Computed values

According to B3LYP, modified-fluorite ruthenium oxide has a calculated bandgap of 1.09 eV. When RuO2 (P42/mnm) is measured, the band gap is 0 eV (a metal, no gap).